Computed values

Formula	Symmetry	Case	Method	Result	expt.
BiNbC2	R3m	-	PBE+D3(BJ)	directional harmonic mean hole mass ⟨1/mh*⟩⁻¹ 0.594 m_e	-
(110)-oriented orthorhombic Ge2 N2 O1 surface	Cmc2_1	19.7 Å film	r2SCAN	conduction band minimum below the vacuum level 4.33 eV	-
Mg3B2O6	Pnnm	neutral H interstitial, 44-atom cell	PBEsol	max. displacement of host atoms 0.337 angstrom	-
cubic Mg3Ru2 intermetallic	P4_132	-	PBEsol	average volume per atom 16.3 Å³/atom	volume = 16.63 Å³/atom (diffraction)